r2SCAN+U gives Ag2Mn3O8 (R-3m, no. 166) a formation energy from the elements of -1.30 eV/atom.

r2SCAN+rVV10 predicts that TlAc2CuSe4 (Cmcm) has a formation energy from the elements of -1.55 eV/atom.

r2SCAN predicts that LiRuIn2 (Fm-3m, no. 225) has a formation energy from the elements of -0.21 eV/atom.

r2SCAN+rVV10 gives Rb2NaCuCl6 (P-3m1, no. 164) a formation energy from the elements of -1.62 eV/atom.

r2SCAN predicts that KNbSn3 (Pm-3m, no. 221) has a formation energy from the elements of -0.02 eV/atom.

r2SCAN+rVV10 gives ThOBr (R-3m, no. 166) a formation energy from the elements of -2.96 eV/atom.

r2SCAN gives Ba5Nb4O15 (P-3m1) a formation energy from the elements of -3.21 eV/atom.

r2SCAN predicts that CsCdBr3 (P63/mmc) has a formation energy from the elements of -1.50 eV/atom. When it is measured, the formation enthalpy is -743 kJ/mol (powder, 298.1 K, solution calorimetry).

r2SCAN+U predicts that AgCrF3 (C2/c, no. 15) has a formation energy from the elements of -2.08 eV/atom.

r2SCAN predicts that Ba5P2Br4 (C2/m, no. 12) has a formation energy from the elements of -1.99 eV/atom.

r2SCAN+rVV10 predicts that MnBr3 (Fddd) has a formation energy from the elements of -0.94 eV/atom.

r2SCAN gives Cu3Ga4AlO12 (Cm, no. 8) a formation energy from the elements of -1.63 eV/atom.

PBE gives FeNi (Pnma) a formation energy from the elements of -0.01 eV/atom.

PBE gives CsLiBeCl4 (Ama2) a formation energy from the elements of -1.79 eV/atom.

r2SCAN predicts that LaWMo3N5 (Pmmm, no. 47) has a formation energy from the elements of -0.82 eV/atom.

r2SCAN gives Sm3NiAl3Ge2 (P-62m, no. 189) a formation energy from the elements of -0.79 eV/atom.

r2SCAN+rVV10 gives Ag4SnTeSe2 (R-3m, no. 166) a formation energy from the elements of -0.13 eV/atom.

r2SCAN gives CaPdH2 (Pmma, no. 51) a formation energy from the elements of -0.60 eV/atom.

r2SCAN gives SrBe2F6 (C2, no. 5) a formation energy from the elements of -3.72 eV/atom.

r2SCAN predicts that InVMoO7 (R3m) has a formation energy from the elements of -2.17 eV/atom.

r2SCAN+rVV10 predicts that LiWOF2 (P1, no. 1) has a formation energy from the elements of -2.21 eV/atom.

r2SCAN+rVV10 predicts that Cs2MoBr6 (I4/mmm, no. 139) has a formation energy from the elements of -1.39 eV/atom.

r2SCAN gives TiW4C5 (R-3m) a formation energy from the elements of -0.30 eV/atom.

r2SCAN gives Mn3Fe2B2 (C2/c, no. 15) a formation energy from the elements of -0.16 eV/atom.

PBE predicts that gallium arsenate (I4_1md, no. 109) has a formation energy from the elements of -1.37 eV/atom. Experimentally, GaAsO4 (P3121) has a formation enthalpy of -240.6 kcal/mol (298 K).

r2SCAN gives NaLiO6 (I-42d) a formation energy from the elements of -0.57 eV/atom.

r2SCAN gives Ba4CoNbO8 (Cmmm) a formation energy from the elements of -2.78 eV/atom.

r2SCAN+rVV10 gives SrNi2O4Br (P2_1/m, no. 11) a formation energy from the elements of -1.62 eV/atom.

r2SCAN predicts that CaH(NH2) (I4_1md, no. 109) has a formation energy from the elements of -0.63 eV/atom.

r2SCAN+U predicts that Na2Co2O5 (Ccc2, no. 37) has a formation energy from the elements of -1.15 eV/atom.

PBE predicts that Sc2Be3C3 (P6_3/mmc, no. 194) has a formation energy from the elements of -0.42 eV/atom.

r2SCAN gives FeCrS3 (C2/m, no. 12) a formation energy from the elements of -0.74 eV/atom.